WC run on Ta4WN5 in P-6m2 (remark: doubtful: it includes the strain energy of another functional's geometry) finished: formation energy = -1.1 eV per atom
RPBE run on Ti-Ir-Ni compound Ti4Ir5Ni in No. 123 (remark: doubtful: it includes the strain energy of another functional's geometry) finished: formation energy = -0.7 eV per atom
DFT (LDA) run on ordered Si0.5Sn0.5 in No. 186, initial symmetry P63mc, configuration 1 (remark: doubtful: it includes the strain energy of another functional's geometry) finished: formation energy = 0.2 eV per atom
DFT-PBEsol run on WSe3 in P4/ncc finished: formation energy = 0.0 eV per atom
DFT (LDA) run on Y3GaN4 in R-3m finished: formation energy = -1.6 eV per atom
DFT-PBEsol run on magnesium cadmium zinc oxide (MgCdZn2O4) in No. 156, P3m1-type order, 20% pairs of dissimilar atoms finished: formation energy = -1.6 eV per atom
PBE+U run on BaB2CrO6 in No. 148 finished: formation energy = -2.8 eV per atom
DFT-r2SCAN run on GaTe in R3m (remark: doubtful: it includes the strain energy of another functional's geometry) finished: formation energy = -0.4 eV per atom; vs observed: GaTe (C2/m): formation enthalpy = -78.8 kJ/mol (298 K, calorimetry)
DFT (LDA) run on germanium disulphide in No. 136 finished: formation energy = -0.2 eV per atom; vs observed: GeS2 (phase not stated): formation enthalpy = -125.4 kJ/mol (298 K)
DFT-PBE run on MgPb2Sn3S6 in P4/mmm finished: formation energy = -0.6 eV per atom
DFT-PBEsol run on NbMnGe in P-62m finished: formation energy = -0.4 eV per atom
MACE-MPA-0 (machine-learned potential) run on CdAlS2Cl in No. 10 finished: formation energy = -0.8 eV per atom
revPBE run on tungstia in No. 129 (remark: doubtful: it includes the strain energy of another functional's geometry) finished: formation energy = -2.0 eV per atom; vs observed: WO3 (P21/c): formation enthalpy = -842.9 kJ/mol
rSCAN run on lead niobium tin oxide (Pb2NbSnO6) in No. 99 finished: formation energy = -1.9 eV per atom
DFT-PBEsol run on ordered Zr0.5Ti0.5O2 in No. 115 finished: formation energy = -3.2 eV per atom; vs observed: ZrTiO4 (orthorhombic alpha-PbO2 type, disordered, Pbcn): formation enthalpy = -2015 kJ/mol, or -3.481 eV/atom (powder, 298 K, oxide-melt solution calorimetry with tabulated oxide enthalpies)
PET-OMat-S (machine-learned potential) run on InAlAsSb in No. 25 finished: formation energy = -0.2 eV per atom
MACE-MPA-0 (machine-learned potential) run on gold indium chromium selenide (AuInCr4Se8) in No. 216 finished: formation energy = -0.5 eV per atom
DFT-PBEsol run on Ba3HfSn2O9 in P4/mmm finished: formation energy = -2.7 eV per atom
PET-OMat-S (machine-learned potential) run on Cd2SSe in R3m finished: formation energy = -0.6 eV per atom
DFT (LDA) run on bismuth telluride (Bi8Te9) in No. 166 (remark: doubtful: it includes the strain energy of another functional's geometry) finished: formation energy = -0.2 eV per atom; vs observed: formation enthalpy = -286.9 kJ/mol (powder, 298 K, EMF of concentration cells)
DFT-PBE run on PbB2SnO6 in R-3 (remark: doubtful: it includes the strain energy of another functional's geometry) finished: formation energy = -2.0 eV per atom
DFT-r2SCAN run on tungsten molybdenum nitride (W2MoN3) in No. 71 (remark: doubtful: it includes the strain energy of another functional's geometry) finished: formation energy = 0.1 eV per atom
DFT-PBEsol run on neodymium rhodium carbide (NdRh3C) in No. 221 (remark: doubtful) finished: formation energy = -0.1 eV per atom
SevenNet-0 (machine-learned potential) run on NaPbZrNbO6 in No. 216 finished: formation energy = -2.4 eV per atom
MACE-MPA-0 (machine-learned potential) run on TiSi5C6 in No. 156 finished: formation energy = -0.2 eV per atom
DFT (LDA) run on InScNAs in No. 156 finished: formation energy = -0.7 eV per atom
DFT-PBEsol run on Mg2MnRhNi4C2 in I4/mmm (remark: not the ground state) finished: formation energy = -0.2 eV per atom
DFT-PBEsol run on ordered GaAs0.5Sb0.5 in No. 156 finished: formation energy = -0.2 eV per atom
PET-OMat-S (machine-learned potential) run on ordered SnS0.5Se1.5 in No. 164, P-3m1-type order, 25% pairs of dissimilar atoms (remark: doubtful: it includes the strain energy of another functional's geometry) finished: formation energy = -0.3 eV per atom
DFT-PBE run on TlSr2AsCl2 in No. 187 finished: formation energy = -1.4 eV per atom
DFT (LDA) run on Ca3CSe in Pm-3m finished: formation energy = -0.7 eV per atom
DFT-PBE run on DyY3Fe4Si4 in P4mm finished: formation energy = -0.6 eV per atom